| Crystal | Symmetry | Case | Functional | Result | experiment |
|---|---|---|---|---|---|
| CN<sub>6</sub>O | Pnma | at p = 4 GPa | r2SCAN+D3(BJ) | lattice parameter a 5.139 Å; b 5.177 Å; c lattice constant 13.13 Å; density 2.130 g/cc; average nearest-neighbour interatomic distance 1.171 Å; shortest N–X distance (X in the first shell) 1.119 Å | CN6O (Pnma): a = 5.431, b = 5.797, c = 13.8 Å (150 K, diffraction, on the paper's own axes) |
| Sr2ZrAlO6 | Fm-3m | - | MACE-MPA-0 (machine-learned potential) | longitudinal sound speed in the polycrystalline material 6.867 km s⁻¹; S-wave velocity of the polycrystalline material 3.702 km s⁻¹; Debye characteristic temperature from elastic data 524.6 K | - |
| Ru-Ir compound RuIr<sub>2</sub> | Cmcm | lattice parameters set to RuCu<sub>2</sub> values | PBEsol | bulk resistivity at room temperature 5.4 μΩ cm | - |
| indium gallium magnesium oxide (InGaMgO<sub>4</sub>) | Imma | - | r2SCAN | lowest q = 0 optical phonon frequency ν<sub>opt</sub> (minus sign if imaginary) 97.69 cm^-1; average κ<sub>L</sub> at 300 K 15.84 W/(m·K); lattice thermal conductivity (κ<sub>xx</sub> + κ<sub>yy</sub> + κ<sub>zz</sub>)/3 at 300 K with one isotope per element 15.91 W/(m·K) | - |
| cesium arsenide (CsAs) | Cmcm | - | r2SCAN | cell volume per atom 39.1 Å^3/atom | CsAs (P-62m): volume 37.44 Å³/atom (diffraction) |
| MgSiPAs | I2<sub>1</sub>2<sub>1</sub>2<sub>1</sub> | - | PET-OMAD-S (machine-learned potential) | lowest q = 0 optical phonon frequency ν<sub>opt</sub> (minus sign if imaginary) 86.39 cm^-1 | - |
| MgCdGe2P4 | I-4 | on the lattice of MgCdSi2P4 | r2SCAN | static dielectric constant ε<sub>0</sub> 11.3 | - |
| OsO2 | P42/mnm | - | HSE06 | near-Fermi-level density of states (DOS, window half-width ≈ 0.2 eV) 0.183 states/eV per atom | - |